Simulation summary

NbPtSi [F-43m] | LDA | density of states within about 0.2 eV of the Fermi energy 1.296 states/eV per atom | mean carrier speed at the Fermi energy 2.341 10⁵ m/s
MoN2Ti [P-3m1], lattice fixed to that of HfMoN2 | r2SCAN+rVV10 (remark: doubtful) | density of states within about 0.2 eV of the Fermi energy 0.293 states/eV per atom
Ti [Fm-3m] | PBE | density of states within about 0.2 eV of the Fermi energy 1.721 states/eV per atom | mean carrier speed at the Fermi energy 3.361 10⁵ m/s | modulus of rigidity (Hill average) 31.88 GPa | E_Hill 87.05 GPa | C11 125.7 GPa | C12 98.63 GPa [measured: Ti (α (hcp), P63/mmc): shear modulus = 42 GPa (polycrystal, 298 K); Ti (α, hcp, P63/mmc): Young's modulus = 116 GPa (annealed)]
beta-lithium aluminide | PBEsol | density of states within about 0.2 eV of the Fermi energy 0.176 states/eV per atom | mean carrier speed at the Fermi energy 5.779 10⁵ m/s
Co3ZnN [Pm-3m] | r2SCAN | density of states within about 0.2 eV of the Fermi energy 0.528 states/eV per atom | spin polarization ratio near the Fermi energy -44.05 % | maximum local spin moment 1.280 Bohr magnetons
PdTi2Zn [P4/mmm] | PBE | density of states within about 0.2 eV of the Fermi energy 1.113 states/eV per atom | mean carrier speed at the Fermi energy 2.586 10⁵ m/s
hcp copper | PBE | density of states within about 0.2 eV of the Fermi energy 0.334 states/eV per atom | mean carrier speed at the Fermi energy 9.582 10⁵ m/s | energy relative to fcc 6.68 meV/atom
C4TiZr3 [Pm-3m], lattice fixed to that of HfZr3C4 | LAK (remark: doubtful) | density of states within about 0.2 eV of the Fermi energy 0.105 states/eV per atom
carborundum (SiC) [Pmm2], -1.2% equibiaxial strain in (010) | PBE | density of states within about 0.2 eV of the Fermi energy 0.150 states/eV per atom | mean biaxial stress (tension positive) -4.928 GPa
AgZn [Fd-3m] | LDA (VWN) | density of states within about 0.2 eV of the Fermi energy 0.245 states/eV per atom | mean carrier speed at the Fermi energy 14.21 10⁵ m/s
Na6SeSi [P-6m2] | SCAN | density of states within about 0.2 eV of the Fermi energy 0.221 states/eV per atom
Al6TaTi [C2/m] | PBEsol | density of states within about 0.2 eV of the Fermi energy 0.311 states/eV per atom
Se4SnV [P2/m], under uniaxial strain of +3.6% in the [001] direction | PBE+D3(BJ) | density of states within about 0.2 eV of the Fermi energy 0.569 states/eV per atom | spin polarization ratio near the Fermi energy 28.94 % | maximum local spin moment 0.738 Bohr magnetons | energy difference ΔE with respect to the unstrained lattice 7.817 meV/atom | uniaxial stress (+ tensile, − compressive) 3.031 GPa
CuNiZr [P-62m], under uniaxial strain of -1.5% in the [1-100] direction | LDA | density of states within about 0.2 eV of the Fermi energy 0.763 states/eV per atom
V3Au [Pm-3n], on the lattice of V3Co | LDA | density of states within about 0.2 eV of the Fermi energy 1.529 states/eV per atom | maximum local spin moment 0.000 Bohr magnetons
HfN3TiV [I4mm], +0.5% equibiaxial strain in (001) | optB88-vdW | density of states within about 0.2 eV of the Fermi energy 0.525 states/eV per atom
Fe2NiPt [P2/m], (001) biaxial strain, ε_∥ = +1.5%, ε_⊥ = 0 | PBE | density of states within about 0.2 eV of the Fermi energy 0.954 states/eV per atom | mean carrier speed at the Fermi energy 2.958 10⁵ m/s | spin polarization ratio near the Fermi energy -63.29 % | maximum local spin moment 2.847 Bohr magnetons | mean biaxial stress (tension positive) 6.187 GPa
2H-BaCoO3 [P63/mmc], +2% biaxial strain in the (0001) plane, other dimensions held | PBEsol | density of states within about 0.2 eV of the Fermi energy 0.471 states/eV per atom | spin polarization ratio near the Fermi energy -96.85 % | maximum local spin moment 0.798 Bohr magnetons | energy difference ΔE with respect to the unstrained lattice 6.592 meV/atom | mean biaxial stress (tension positive) 4.253 GPa [measured: unstrained BaCoO3 (hexagonal, chains of face-sharing CoO6 octahedra, P63/mmc): ordered moment = 0.53 μB (for Co, neutron powder diffraction)]
C3Si2Sn3 [P3m1] | PBE | density of states within about 0.2 eV of the Fermi energy 0.253 states/eV per atom
Zr2MnCoSe2 [R3m] | optB86b-vdW (remark: doubtful) | density of states within about 0.2 eV of the Fermi energy 0.064 states/eV per atom
N4Nb3Ta [Pmm2] | LAK | density of states within about 0.2 eV of the Fermi energy 0.159 states/eV per atom
SbAlNP [R3m], on the lattice of GaAlNP | LDA | density of states within about 0.2 eV of the Fermi energy 0.288 states/eV per atom | mean carrier speed at the Fermi energy 6.276 10⁵ m/s
zirconium monosilicide (ZrSi) [Cmmm] | r2SCAN | density of states within about 0.2 eV of the Fermi energy 0.404 states/eV per atom | mean carrier speed at the Fermi energy 4.788 10⁵ m/s
Cu6AlSn [Pmm2] | PBEsol | density of states within about 0.2 eV of the Fermi energy 0.278 states/eV per atom
MoReS2Te2 [P3m1] | r2SCAN+rVV10 | density of states within about 0.2 eV of the Fermi energy 0.479 states/eV per atom
δ1-molybdenum mononitride | rSCAN | density of states within about 0.2 eV of the Fermi energy 0.533 states/eV per atom | mean carrier speed at the Fermi energy 6.452 10⁵ m/s
Ge3SiSn2 [P3m1], +2% equibiaxial strain in (0001) | LDA | density of states within about 0.2 eV of the Fermi energy 0.042 states/eV per atom | energy difference ΔE with respect to the unstrained lattice 8.787 meV/atom | mean biaxial stress (tension positive) 2.720 GPa
Co2Ag3Al [P2/m] | LDA | density of states within about 0.2 eV of the Fermi energy 1.034 states/eV per atom | spin polarization ratio near the Fermi energy -60.51 % | maximum local spin moment 0.720 Bohr magnetons
AlGaSe2Te [R3m] | LDA | density of states within about 0.2 eV of the Fermi energy 0.261 states/eV per atom
Al2As2Sc2TaV [Pm] | LDA | density of states within about 0.2 eV of the Fermi energy 0.378 states/eV per atom
Au3Pd3Sn2 [R-3m] | r2SCAN | density of states within about 0.2 eV of the Fermi energy 0.346 states/eV per atom
BiSbGa2Te6 [Pm], -0.75% uniaxial strain along [010] | vdW-DF-cx | density of states within about 0.2 eV of the Fermi energy 0.356 states/eV per atom